Computed values

| formula | space group | system | theory | remark | result | measured |
|---|---|---|---|---|---|---|
| EuNiSn3 | I4mm | - | PBEsol | - | volume 23.2 Å3/atom | - |
| niobium tungsten molybdenum sulfide NbW2MoS8 | #156 | - | r2SCAN+rVV10 | - | K0 58 GPa | - |
| Mn2CoPt2Pd3 | Amm2 | at 10 GPa | PBEsol | - | lattice constant a 3.737 Å; b-axis length 7.575 Å; c-axis length 7.478 Å; density ρ 13.78 g cm⁻³; average distance from each atom to its closest neighbor 2.602 Å; minimum first-shell coordination distance d_min of Pd 2.583 Å | - |
| Ni2PbGa2 intermetallic | #194 | - | r2SCAN | - | formation energy per atom -0.12 eV atom⁻¹ | - |
| potassium iridium sulfide KIrS2 | #164 | - | PBEsol | - | volume 20.0 Å3/atom | - |
| Ru2FeAl intermetallic | #225 | +1.6% biaxial strain in the (110) plane, other dimensions held | HSE06 | not the ground state | calculated bandgap 0.00 eV | - |
| In2Ga4Te5Se | #8 | -1.5% biaxial strain in the (010) plane | PET-MAD-S 1.6+D3(BJ) (machine-learned potential) | - | volume 30.3 Å3/atom | - |
| C2H6P10S2 | #2 | - | HISS | - | calculated bandgap 0.00 eV | - |
| InScBi intermetallic | #129 | - | LDA | - | formation energy per atom -0.40 eV atom⁻¹ | - |
| ε-FeSi | P213 | -4.5% biaxial strain in the (110) plane | N12 | doubtful: the gap is so narrow that the bands may be crossed or inverted | calculated direct band gap 0.038 eV | unstrained FeSi (P213): smallest direct gap 0.08 eV (single crystal, 4.2 K, infrared reflectivity and THz spectroscopy) |
| Fe4SnC2Se | #187 | - | WC | doubtful: it includes the strain energy of another functional's geometry | formation energy per atom 0.14 eV atom⁻¹ | - |
| SrCa7Ni4 intermetallic | #1 | +4.5% biaxial strain in the (100) plane | r2SCAN | - | first-shell Ni bond distance (max.) 2.317 Å; out-of-plane strain normal to (100) -2.913 % | - |
| InGa5Te3Se3 | #8 | +1% biaxial strain in the (001) plane | r2SCAN | - | calculated direct band gap 1.398 eV | - |
| IrCo3 | Pm-3m | - | LDA | doubtful | electronic DOS in a window of about ±0.2 eV centered on the Fermi energy 1.453 states/eV per atom; spin polarization near the Fermi level 3.06 % | - |
| CsIO3 | #160 | -2.4% biaxial strain in the (0001) plane | r2SCAN | without LO-TO splitting | highest Γ-point phonon frequency 769 1/cm | - |
| ZnAl4As4S | R3m | - | SG4 | - | calculated bandgap 1.24 eV | - |
| TiCo6Al5 | Cmmm | - | PBEsol | without LO-TO splitting | highest Γ-point phonon frequency 403 1/cm | - |
| TiPd2 intermetallic | #139 | at 5 GPa | r2SCAN | - | electronic DOS in a window of about ±0.2 eV centered on the Fermi energy 0.634 states/eV per atom; mean Fermi velocity ⟨vF⟩ 3.463 10⁵ m/s | - |
| GeH3BCl5NSi | P21/m | - | LDA | - | calculated direct band gap 4.721 eV | - |
| sodium lead lanthanum bromide NaPbLaBr6 | #143 | - | r2SCAN | - | volume 29.3 Å3/atom | - |
| C10H5Cl2NO2 | P-1 | at 2 GPa | PBE0 | - | calculated direct band gap 4.438 eV | - |
| lead chromium sulfide PbCrS2 | #129 | - | r2SCAN | - | volume 22.8 Å3/atom | - |
| In3Al2As2Sb3 | R3m | -1% biaxial strain in the (0001) plane | r2SCANh | - | calculated bandgap 0.28 eV | - |
| W2MoNi intermetallic | #225 | - | BEEF-vdW | - | calculated bandgap 0.00 eV | - |